First-principles data

PET-MAD-S 1.6 (machine-learned potential) run on In2Al2P3As (P-4m2), uniaxially strained by +1.5% along [110] finished: lowest zone-centre optic mode frequency (negative when imaginary) = 52.79 cm-1
PBEsol run on BaYZn2Ge2 (P-3m1), in the BaCaZn2Ge2 lattice (remark: doubtful) finished: Drude ħω_p (c-axis component) = 1.743 eV, product of resistivity and electron mean free path along the c direction = 55.44 10⁻¹⁶ Ω m²
SCAN+rVV10 run on Sc2YAlN4 (P3m1) finished: cell volume per atom = 13.8 Å³ per atom
PBEsol0 run on BaSr4N2Te2 (C2/m) finished: calculated direct gap E_g,dir = 2.245 eV, arithmetic mean of the Voigt and Reuss shear moduli = 17.32 GPa, VRH-averaged elastic modulus E = 44.23 GPa, isotropic Poisson ratio (VRH) = 0.277, aggregate compressional wave velocity V_P = 3.473 km/s, polycrystalline transverse sound velocity = 1.930 km/s
mBEEF run on aluminum nitride (Fm-3m), -2.4% biaxial strain parallel to (001) finished: cell volume per atom = 7.9 Å³ per atom; vs experiment: unstrained AlN (P63mc): volume 10.43 Å³/atom (diffraction)
r2SCAN run on Zr2Si2TeSe (P4mm) (remark: without LO-TO splitting) finished: ω_max(Γ) = 340 cm-1
r2SCAN+D3(BJ) run on Cs2K2BeAs2 (R-3m) finished: cell volume per atom = 38.3 Å³ per atom
HSE03 run on molybdenum triboride (R-3m) finished: DOS within ~0.2 eV of E_F = 0.102 states/eV per atom
r2SCAN run on VSn (P213) (remark: doubtful) finished: room-temperature resistivity = 60.3 micro-ohm cm
HSE12 run on LiCd2InSe2S2 (Fmm2) finished: calculated direct gap E_g,dir = 2.585 eV
MACE-MPA-0 (machine-learned potential) run on PdSe2F (C2221), +3% [100] uniaxial strain, lateral dimensions fixed finished: lowest zone-centre optic mode frequency (negative when imaginary) = 45.02 cm-1
r2SCAN run on niobium gallium carbide MAX phase (P63/mmc), +0.75% biaxial strain parallel to (0001) finished: length of lattice vector a = 3.161 Å, c = 13.46 Å, mass density = 7.631 g/cc, average nearest-neighbor distance ⟨d_NN⟩ = 2.348 Å, minimum first-shell distance around C = 2.191 Å, longest C–neighbour distance in the first coordination sphere = 2.191 Å; vs experiment: unstrained Nb2GaC (Cr2AlC type, P63/mmc): a = 3.131 Å; unstrained Nb2GaC (P63/mmc): density 7.73 g/cm³
r2SCAN run on NbAu (P4/mmm) finished: formation enthalpy = -0.14 eV per atom
PBEsol run on WNiCuAl (F-43m) (remark: without LO-TO splitting) finished: ω_max(Γ) = 293 cm-1
LDA run on KIF2 (P63/mmc) finished: lowest zone-centre optic mode frequency (negative when imaginary) = -41.24 cm-1
PBEsol run on Sr2Ru4Si2AsP (Amm2) (remark: doubtful: it relaxed to a cell whose proportions differ from the given one's by over 8%) finished: incompressibility = 96 GPa
BEEF-vdW run on TaFeCoSi (F-43m) (remark: without LO-TO splitting) finished: ω_max(Γ) = 282 cm-1
LDA run on CaMg5Sb4 (P-3m1) finished: formation enthalpy = -0.59 eV per atom
LDA run on TiO (P-6m2) finished: cell volume per atom = 9.2 Å³ per atom; vs experiment: TiO (Fm-3m): volume 9.89 Å³/atom (diffraction)
HISS run on Cu2Al2Te3Se (C2) finished: directional harmonic mean hole mass ⟨1/m_h*⟩⁻¹ = 0.356 m_e, ω_max(Γ) of the simulation cell = 353.7 cm-1
r2SCAN run on Y2PdCdAl4 (Amm2) finished: mass density = 5.311 g/cc, average nearest-neighbor distance ⟨d_NN⟩ = 2.719 Å, length of lattice vector a = 6.817 Å, cell length b = 4.467 Å, c = 10.36 Å, ⟨d_NN⟩ (Cd site, 9-fold coordination) = 2.865 Å
r2SCAN run on Ta2NbAsP2 (Amm2) finished: longest P–neighbour distance in the first coordination sphere = 2.547 Å
rVV10 run on In2Sb2S3Se3 (R3m) finished: directional harmonic mean hole mass ⟨1/m_h*⟩⁻¹ = 0.682 m_e
AM05 run on B3N2P (I-4m2), +3% uniaxial strain along [100] finished: calculated direct gap E_g,dir = 1.233 eV
PBEsol0 run on CsPbCO3F (P-6m2) finished: calculated direct gap E_g,dir = 5.676 eV
PBEsol run on CdAl4As4S (R3m), +0.75% biaxial strain parallel to (0001) finished: cell volume per atom = 23.5 Å³ per atom
HSE06 run on Al4CN2O (I-42m) finished: calculated VBM–CBM gap = 3.04 eV
HSE06 run on Al2SeS (Pmn21) finished: calculated direct gap E_g,dir = 2.503 eV
TM run on Nb2VAu9 (P-3m1) (remark: doubtful: it includes the strain energy of another functional's geometry) finished: formation enthalpy = 0.21 eV per atom
PBEsol run on ZrTiNi2Cu2In2 (P-4m2) finished: formation enthalpy = -0.33 eV per atom
PBEsol run on Sc2SSe2 (Immm) finished: formation enthalpy = -1.78 eV per atom
TPSS run on KYSSe (R3m) finished: formation enthalpy = -1.93 eV per atom